| Compound | Symmetry | Case | Theory | Remark | Result | expt. |
|---|---|---|---|---|---|---|
| AuCrSe2 | P-3m1 | - | MACE-MPA-0 (machine-learned potential) | - | wavenumber of the lowest-lying optical phonon at the Brillouin zone centre (negative if imaginary) -42.84 cm^-1 | - |
| SnWO5 | Cm | - | DFT-PBEsol | - | wavenumber of the lowest-lying optical phonon at the Brillouin zone centre (negative if imaginary) 55.23 cm^-1 | - |
| Nb4TaN5 | R-3m | - | PET-OMat-S (machine-learned potential) | - | wavenumber of the lowest-lying optical phonon at the Brillouin zone centre (negative if imaginary) 72.47 cm^-1 | - |
| TaMoC2 | P4/mmm | - | DFT-PBEsol | - | wavenumber of the lowest-lying optical phonon at the Brillouin zone centre (negative if imaginary) 144.7 cm^-1 | - |
| InAuSb2 | P3m1 | - | DFT-PBEsol | - | wavenumber of the lowest-lying optical phonon at the Brillouin zone centre (negative if imaginary) 25.08 cm^-1 | - |
| In3PAs2 | I-4m2 | (001) in-plane biaxial strain of +3% | DFT (LDA) | - | wavenumber of the lowest-lying optical phonon at the Brillouin zone centre (negative if imaginary) 52.37 cm^-1 | - |
| carbon (C) | - | sheet, -2% in-plane uniaxial strain perpendicular to the shortest lattice vector | DFT-PBE | - | wavenumber of the lowest-lying optical phonon at the Brillouin zone centre (negative if imaginary) 864.2 cm^-1 | - |
| HfTa5Ti4Si6 | Amm2 | - | SevenNet-l3i5 (machine-learned potential) | - | wavenumber of the lowest-lying optical phonon at the Brillouin zone centre (negative if imaginary) 60.53 cm^-1 | - |
| AlB3N2Sb2 | Cm | - | PET-MAD-S 1.6 (machine-learned potential) | - | wavenumber of the lowest-lying optical phonon at the Brillouin zone centre (negative if imaginary) -47.97 cm^-1 | - |
| Li3Mg | Fm-3m | - | DFT-PBE | - | wavenumber of the lowest-lying optical phonon at the Brillouin zone centre (negative if imaginary) 217.0 cm^-1 | - |
| GeSi7 | Amm2 | - | Tersoff (force field) | - | wavenumber of the lowest-lying optical phonon at the Brillouin zone centre (negative if imaginary) 136.8 cm^-1 | - |
| In2GaP2Sb | P3m1 | - | PET-MAD-S 1.6+D3(BJ) (machine-learned potential) | - | wavenumber of the lowest-lying optical phonon at the Brillouin zone centre (negative if imaginary) 27.75 cm^-1 | - |
| NiCu2Al | F-43m | - | DFT (r2SCAN) | - | wavenumber of the lowest-lying optical phonon at the Brillouin zone centre (negative if imaginary) 177.5 cm^-1 | - |
| In2AsBi | P-4m2 | - | DFT (LDA) | - | wavenumber of the lowest-lying optical phonon at the Brillouin zone centre (negative if imaginary) 25.49 cm^-1 | - |
| Pb2HfTiO6 | Pmm2 | +1% (001) biaxial strain, out-of-plane dimension fixed | PET-MAD-S 1.6 (machine-learned potential) | - | wavenumber of the lowest-lying optical phonon at the Brillouin zone centre (negative if imaginary) -79.99 cm^-1 | - |
| HfO2 | P42/nmc | +0.75% biaxial strain in the (001) plane | PET-OMAD-S (machine-learned potential) | - | wavenumber of the lowest-lying optical phonon at the Brillouin zone centre (negative if imaginary) 77.11 cm^-1 | - |
| magnesium silicon nitride (MgSiN2) | R3m | - | DFT-PBE | - | wavenumber of the lowest-lying optical phonon at the Brillouin zone centre (negative if imaginary) 203.7 cm^-1; average electronic part of the relative permittivity 4.811 | - |
| Na2InAl | F-43m | - | DFT-PBEsol | - | wavenumber of the lowest-lying optical phonon at the Brillouin zone centre (negative if imaginary) 131.8 cm^-1 | - |
| CoAuTl3 | P3m1 | - | MACE-MPA-0 (machine-learned potential) | - | wavenumber of the lowest-lying optical phonon at the Brillouin zone centre (negative if imaginary) 34.85 cm^-1 | - |
| TiWRuCu | P4mm | - | PET-OMat-S (machine-learned potential) | - | wavenumber of the lowest-lying optical phonon at the Brillouin zone centre (negative if imaginary) 152.1 cm^-1 | - |
| Na2Pt | P63/mmc | +1.5% (10-10) biaxial strain, out-of-plane dimension fixed | DFT (LDA) | - | wavenumber of the lowest-lying optical phonon at the Brillouin zone centre (negative if imaginary) -48.40 cm^-1 | - |
| CdS | P63mc | on the lattice of CdSe | DFT-PBE | - | wavenumber of the lowest-lying optical phonon at the Brillouin zone centre (negative if imaginary) 49.22 cm^-1 | - |
| RbNaHI | P4mm | -1% uniaxial strain along [001] | DFT-PBE | - | wavenumber of the lowest-lying optical phonon at the Brillouin zone centre (negative if imaginary) 33.50 cm^-1; average electronic part of the relative permittivity 2.789; zero-frequency electronic refractive index (directional average) 1.670; ne − no -0.049 | - |
| SrAlGe | P-6m2 | using the BaAlGe cell parameters | DFT-PBEsol | doubtful: the smearing may have much effect on the result | wavenumber of the lowest-lying optical phonon at the Brillouin zone centre (negative if imaginary) -31.21 cm^-1 | - |
| L10 NiZn | - | - | PET-OMAD-S (machine-learned potential) | - | wavenumber of the lowest-lying optical phonon at the Brillouin zone centre (negative if imaginary) 219.8 cm^-1 | - |
| In5B2N7 | R3m | - | PET-OMat-S (machine-learned potential) | - | wavenumber of the lowest-lying optical phonon at the Brillouin zone centre (negative if imaginary) -253.1 cm^-1 | - |
| SiSe2 | I-42d | - | PBE+D3 | - | wavenumber of the lowest-lying optical phonon at the Brillouin zone centre (negative if imaginary) 69.86 cm^-1 | - |
| BeS2 | Cccm | +4.5% (001) biaxial strain, out-of-plane dimension fixed | DFT-PBEsol | - | wavenumber of the lowest-lying optical phonon at the Brillouin zone centre (negative if imaginary) 125.6 cm^-1 | - |
| GaSbP2 | P-4m2 | - | PET-OMat-S (machine-learned potential) | - | wavenumber of the lowest-lying optical phonon at the Brillouin zone centre (negative if imaginary) 59.28 cm^-1 | - |
| Cd2SnGeO6 | R3 | - | MACE-MPA-0 (machine-learned potential) | - | wavenumber of the lowest-lying optical phonon at the Brillouin zone centre (negative if imaginary) 78.79 cm^-1 | - |
| NaLiTa2Se6 | R3 | - | DFT (LDA) | - | wavenumber of the lowest-lying optical phonon at the Brillouin zone centre (negative if imaginary) -25.74 cm^-1 | - |
| rhombohedral SbI3 | R-3 | +0.5% biaxial strain in the (0001) plane | PBE+D3(BJ) | - | wavenumber of the lowest-lying optical phonon at the Brillouin zone centre (negative if imaginary) 36.01 cm^-1; average electronic part of the relative permittivity 7.507; zero-frequency electronic refractive index (directional average) 2.740; ne − no -0.332 | unstrained SbI3 (R-3): electronic permittivity 5.3 (in the basal plane), refractive index 2.78 (at 589 nm, 298 K), size of the birefringence 0.46 (single crystal, at 700 nm, 295 K, uniaxial negative) |